Calculated properties

## BeTe in F-43m, at 6 GPa
PBEsol results
shear modulus (VRH average): 45.49 GPa
Young's modulus (Voigt–Reuss–Hill average): 115.6 GPa
C11: 126.9 GPa
C12: 62.72 GPa
C44: 57.46 GPa
observed: BeTe (F-43m): C11 = 89 GPa (film, Raman frequencies of folded acoustic phonons)

## Li2ClF in No. 123
PBEsol results
shear modulus (VRH average): 29.76 GPa
Young's modulus (Voigt–Reuss–Hill average): 73.14 GPa
highest phonon frequency at q = 0 for the cell used in the calculation: 508.6 cm-1
Voigt-Reuss-Hill Poisson ratio ν_VRH: 0.229
polycrystalline longitudinal elastic wave velocity vl: 6.146 km/s
S-wave velocity of the polycrystalline material: 3.643 km/s

## AlMo3 in No. 221
PET-OMat-S (machine-learned potential) results
shear modulus (VRH average): 45.03 GPa
Young's modulus (Voigt–Reuss–Hill average): 125.9 GPa
C11: 227.8 GPa
C12: 192.8 GPa
C44: 83.01 GPa
Voigt-Reuss-Hill Poisson ratio ν_VRH: 0.397

## half-Heusler CdLiAs in No. 216
PET-OMAD-S (machine-learned potential) results
shear modulus (VRH average): 28.17 GPa
Young's modulus (Voigt–Reuss–Hill average): 70.71 GPa
C11: 79.09 GPa
C12: 32.71 GPa
C44: 32.08 GPa
highest phonon frequency at q = 0 for the cell used in the calculation: 295.4 cm-1

## ordered Ba0.875Sr0.125 in No. 225
PET-OMAD-S (machine-learned potential) results
shear modulus (VRH average): 5.10 GPa
Young's modulus (Voigt–Reuss–Hill average): 12.42 GPa
C11: 9.69 GPa
C12: 6.14 GPa
C44: 9.98 GPa
highest phonon frequency at q = 0 for the cell used in the calculation: 83.41 cm-1

## ZrWAlC in P-6m2
PET-OMAD-S (machine-learned potential) results
shear modulus (VRH average): 99.79 GPa
Young's modulus (Voigt–Reuss–Hill average): 248.1 GPa
C11: 278.7 GPa
C12: 88.90 GPa
C13: 112.0 GPa
C33: 266.6 GPa

## L12 Pd3Au in Pm-3m
PET-OMAD-S (machine-learned potential) results
shear modulus (VRH average): 39.98 GPa
Young's modulus (Voigt–Reuss–Hill average): 111.4 GPa
highest phonon frequency at q = 0 for the cell used in the calculation: 209.1 cm-1
ΔH_mix from the Fm-3m end members Pd and Au: -50.94 meV per atom
Voigt-Reuss-Hill Poisson ratio ν_VRH: 0.393
polycrystalline longitudinal elastic wave velocity vl: 3.996 km/s

## ZnTe (zinc telluride) in No. 160
PET-OMAD-S (machine-learned potential) results
shear modulus (VRH average): 23.47 GPa
Young's modulus (Voigt–Reuss–Hill average): 60.73 GPa
ΔE relative to the WZ phase: -3.57 meV per atom
Voigt-Reuss-Hill Poisson ratio ν_VRH: 0.294
polycrystalline longitudinal elastic wave velocity vl: 3.750 km/s
S-wave velocity of the polycrystalline material: 2.025 km/s
observed: ZnTe (F-43m): shear modulus = 23.4 GPa, Young's modulus = 60 GPa (polycrystal, 298 K), Poisson's ratio = 0.31, longitudinal speed of sound = 3.8 km/s (298 K)

## half-Heusler BiNiY
PBEsol results
shear modulus (VRH average): 55.29 GPa
Young's modulus (Voigt–Reuss–Hill average): 137.8 GPa
C11: 185.3 GPa
C12: 43.32 GPa
C44: 46.74 GPa
Voigt-Reuss-Hill Poisson ratio ν_VRH: 0.247

## Mo3RuN4 in No. 187
MACE-MPA-0 (machine-learned potential) results
shear modulus (VRH average): 139.2 GPa
Young's modulus (Voigt–Reuss–Hill average): 369.0 GPa
C11: 518.3 GPa
C12: 241.4 GPa
C13: 230.9 GPa
C33: 772.1 GPa

## O3-RhNaO2
PBEsol results
shear modulus (VRH average): 69.80 GPa
Young's modulus (Voigt–Reuss–Hill average): 177.6 GPa
C11: 283.5 GPa
C12: 92.59 GPa
C13: 74.85 GPa

## Cu2SrSe2 in No. 139
LDA results
shear modulus (VRH average): 25.45 GPa
Young's modulus (Voigt–Reuss–Hill average): 68.66 GPa
C11: 139.9 GPa
C12: 30.71 GPa
C13: 53.20 GPa